Computed values

rock-salt TiC [Fm-3m] (on the lattice of TiN) was studied in WC, where its calculated band gap equals 0.00 eV.
Within HSE06@PBE, orthorhombic In2GaP3 [Imm2, #44] (uniaxial strain ∥ [100]: +1.5%) is found to have a calculated band gap of 1.75 eV.
Within GW (G0W0@PBE), monoclinic AlNbO4 [P21/c, #14] is found to have a calculated band gap of 2.80 eV.
Within PW91, rhombohedral La2NP [R-3m, #166] is found to have a calculated band gap of 0.00 eV.
Within GGA-PBEsol, Si3CSn2 [P3m1] is found to have a calculated band gap of 0.00 eV.
Within HSEsol, trigonal Hg6SSe3Te2 [P3m1, #156] is found to have a calculated band gap of 0.00 eV.
rhombohedral LiLa2FeO6 [R-3, #148] (ε_biax = +2.4% in the (0001) plane) was studied in HSE (remark: doubtful: the step to a band edge, which was taken from another method's bands, may not hold here), where its calculated band gap equals 2.43 eV.
Within GW (G0W0@PBE), GeTeO4 [Cmmm] (at 15 GPa) is found to have a calculated band gap of 1.08 eV.
Within PBE0@PBE, trigonal Mo2S2SeTe [P3m1, #156] is found to have a calculated band gap of 1.52 eV.
Within HSE06@PBE, GeSi5N8 [Pm] (-1% uniaxial strain along [010]) is found to have a calculated band gap of 5.71 eV.
Measurements on CaZn2Sb2 (P-3m1) find a band gap of 0.26 eV (polycrystal, thermal gap from the Seebeck maximum). Within PBEsol+D3(BJ), CaZn2Sb2 [P-3m1] is found to have a calculated band gap of 0.00 eV.
Experimentally, HfSiO4 (amorphous) has a band gap of 6.0 eV. Within GW (G0W0@PBE), orthorhombic HfSiO4 [Cmmm, #65] is found to have a calculated band gap of 3.67 eV.